At the r²SCAN level, TiW₇ [P4/mmm] shows a volume of 15.8 Å^3/atom.

According to r²SCAN, Sc₃Sn [P6₃/mmc] has a volume of 22.8 Å^3/atom.

According to r²SCAN, Li2SrSnSe4 [I-42m] has a volume of 25.7 Å^3/atom.

According to HSE, AgCuAl2S4 [I-42m] has a volume of 19.9 Å^3/atom.

At the r²SCAN level, Li₆Sn₂O₇ [C2/c] shows a volume of 10.0 Å^3/atom.

At the r²SCAN+rVV10 level, Zn₈Te₇S [F4̄3m] shows a volume of 26.9 Å^3/atom.

According to r²SCAN, Ti₂SiC MAX phase (spin polarisation off) has a volume of 12.9 Å^3/atom.

According to HSE, monoclinic InTaO₄ has a volume of 12.1 Å^3/atom. Measurements on it find a volume of 11.98 Å³/atom (diffraction).

According to r²SCAN, rock-salt CsH has a volume of 32.5 Å^3/atom. Experiment gives it a volume of 32.40 Å³/atom (diffraction).

According to HSE, CaBi6V4O20 [P-1] has a volume of 15.1 Å^3/atom.

According to HSE, Li₃LaAs₂ [P3̄m1] has a volume of 19.1 Å^3/atom.

According to r²SCAN, Pd5Al3 [Pbam] has a volume of 14.3 Å^3/atom.

At the r²SCAN level, TiNi2Rh [P4/mmm] shows a volume of 12.3 Å^3/atom.

According to r²SCAN+rVV10, AgGa(SeO4)2 [R-3] has a volume of 12.1 Å^3/atom.

According to r²SCAN+U, V4O5F7 [P1] has a volume of 12.3 Å^3/atom.

At the r²SCAN level, 19H-SiC shows a volume of 10.3 Å^3/atom. Measurements on it find a volume of 10.34 Å³/atom (diffraction).

At the r²SCAN level, NaGaS2 [I-42d] shows a volume of 22.8 Å^3/atom.

At the r²SCAN+rVV10 level, Cu₂MgSiSeS₃ [Cm] shows a volume of 19.1 Å^3/atom.

According to r²SCAN, WFe15 [Pm-3m] has a volume of 11.8 Å^3/atom.

According to r²SCAN, HfNi2B2 [I4/mmm] has a volume of 10.1 Å^3/atom.

According to r²SCAN, TiNiGa [P6̄2m] has a volume of 13.6 Å^3/atom. Measurements on it find a volume of 14.08 Å³/atom (diffraction).

At the HSE level, AgCuAl₂Se₄ [I4̄2m] shows a volume of 23.3 Å^3/atom.

According to r²SCAN, Ta₂V₃Si [P6₃/mmc] has a volume of 14.6 Å^3/atom.

At the rev-vdW-DF2 level, BiTeSe₄ [P2/m] shows a volume of 27.6 Å^3/atom.

At the r²SCAN level, CdBeSi₂N₄ [I4̄] shows a volume of 10.1 Å^3/atom.

At the r²SCAN level, Pr4CuS3 [I4/mmm] shows a volume of 25.0 Å^3/atom.

According to r²SCAN, BaMg₂Sb₂ [P3̄m1] has a volume of 32.6 Å^3/atom. Experimentally, it has a volume of 31.92 Å³/atom (diffraction).

According to r²SCAN+U, Sr₅V₃O₁₃ [P6₃/m] has a volume of 15.5 Å^3/atom.

At the r²SCAN+U level, MgMnF5 [P-1] shows a volume of 12.4 Å^3/atom.

At the r²SCAN level, Y₃NiAlSe₇ [P6₃] shows a volume of 23.4 Å^3/atom.

At the GGA-PBEsol level, CaY₂O [R3̄m] shows a volume of 23.9 Å^3/atom.

According to r²SCAN+rVV10, BiAlS3 [P21/m] has a volume of 25.2 Å^3/atom.